- Sc2 Se2 Te1, 2D sheet, +3.6% biaxial strain in its plane: HSEsol calculated E$_{gap}$ 2.08 eV
- Cs1 In1 O1 S1 (Pmm2), at 3 GPa: HSE06@PBE calculated E$_{gap}$ 1.36 eV
- Ba1 O6 Sn1 Sr1 Zr1 (F-43m): HSE06@PBE calculated E$_{gap}$ 6.12 eV
- Ag1 Au1 (P-6m2): PBE+SOC calculated E$_{gap}$ 0.00 eV
- GeSnO4 (P21): PBE0 calculated E$_{gap}$ 4.77 eV
- PZO (Pnma): DFT (PBE) calculated E$_{gap}$ 2.71 eV
- iron diarsenide (Pnnm), on the lattice of RuAs2: DFT (PBEsol) calculated E$_{gap}$ 0.18 eV; vs experiment: unstrained FeAs2 (marcasite, Pnnm): band gap 0.2 eV (single crystal, electrical resistivity)
- As6 S1 Se4 Te4, 2D sheet: PBEsol0 calculated E$_{gap}$ 1.93 eV
- A-type Y2O3 (P-3m1), +3% biaxial strain in the (11-20) plane: GW (G₀W₀@PBEsol) calculated E$_{gap}$ 5.76 eV; vs experiment: unstrained Y2O3 (Ia-3): band gap 5.6 eV (approximate)
- Ag2 Al4 Ir1 Ni1 (Pmm2): DFT (PBE) calculated E$_{gap}$ 0.00 eV
- Sn2SSe (Pmn21): DFT-LDA calculated E$_{gap}$ 0.64 eV
- ordered AlP$_{0.75}$As$_{0.25}$ (Amm2), -2.4% biaxial strain in the (001) plane: PBE0@PBE calculated E$_{gap}$ 2.39 eV
- orthorhombic MgSiN2 (Pna21), +1.2% uniaxial strain along [010]: HSE03 calculated E$_{gap}$ 5.22 eV; vs experiment: unstrained MgSiN2 (wurtzite-type superstructure, orthorhombic, Pna21): band gap 5.6 eV (powder, X-ray absorption and emission spectroscopy)
- ordered Mg$_{0.5}$Zn$_{0.5}$O (P3m1), +1% biaxial strain in the (0001) plane, other dimensions held: GW (G₀W₀@PBE) calculated E$_{gap}$ 3.02 eV; vs experiment: Mg0.5Zn0.5O (alloy): band gap 4.5 eV (film, metastable solid solution)
- tin(IV) sulfide (I-42d), +2.4% shear strain between [001] and [110]: revPBE calculated E$_{gap}$ 1.81 eV; vs experiment: unstrained SnS2 (P-3m1): band gap 2.29 eV (300 K, piezoreflectance)
- alpha-sodium tetrahydroborate (F-43m): GW (G₀W₀@PBEsol) calculated E$_{gap}$ 9.15 eV
- WMo2N3 (C2/m), C2/m order with 33% unlike pairs: LAK calculated E$_{gap}$ 0.00 eV
- Al2 Cu1 Ni1 (P2/m), +1% biaxial strain in the (001) plane: r2SCAN meta-GGA calculated E$_{gap}$ 0.00 eV
- Cs2 F4 Hg1 (I4/mmm), +3% biaxial strain in the (001) plane: WC calculated E$_{gap}$ 2.19 eV
- w-boron nitride (P6$_3$mc): TPSS calculated E$_{gap}$ 5.23 eV; vs experiment: BN (hexagonal, P63/mmc): band gap 5.9 eV
- ordered Sn$_{0.5}$Ge$_{0.25}$Si$_{0.25}$ (P-4m2), at 6 GPa: HSE06 hybrid DFT calculated E$_{gap}$ 0.70 eV
- HfZr3S8 (P-42m), at 1.5 GPa: HSE06@PBE calculated E$_{gap}$ 2.07 eV
- cadmium cobaltite (Pmmn): HSE03 calculated E$_{gap}$ 3.11 eV
- ordered TiSi$_{0.5}$Ge$_{0.5}$ (P-6m2), +2% biaxial strain in the (11-20) plane, other dimensions held: DFT-LDA calculated E$_{gap}$ 0.00 eV
- As1 Ca1 I1 Mg1 (Pmm2), +1.5% biaxial strain in the (001) plane: PBE0 calculated E$_{gap}$ 2.52 eV
- calcite-type aluminum orthoborate: HSE06 hybrid DFT calculated E$_{gap}$ 7.83 eV
- Ca1 O6 Pb2 Te1 (Fm-3m): WC calculated E$_{gap}$ 2.39 eV
- Al2 Ga1 N3 (P3m1), +1% biaxial strain in the (0001) plane, other dimensions held: HSE06@PBE calculated E$_{gap}$ 3.96 eV; vs experiment: Al2 Ga1 N3 (alloy, P63mc): band gap 4.87 eV (film, optical transmittance and reflectance)
- indium monosulfide, 2D sheet, on the lattice of InSe: HSE06 hybrid DFT calculated E$_{gap}$ 1.85 eV
- ordered In$_{0.75}$Ga$_{0.25}$N (P-43m), +3.6% biaxial strain in the (110) plane, other dimensions held: mBJ calculated E$_{gap}$ 0.66 eV
- tetragonal hafnia, at 4 GPa: GW (G₀W₀@PBE) calculated E$_{gap}$ 6.32 eV; vs experiment: HfO2 (amorphous) at ambient pressure: band gap 5.7 eV (electron energy loss spectroscopy)
- HfSn2S5Se, sheet, -1.5% biaxial strain in its plane: r2SCAN meta-GGA calculated E$_{gap}$ 1.06 eV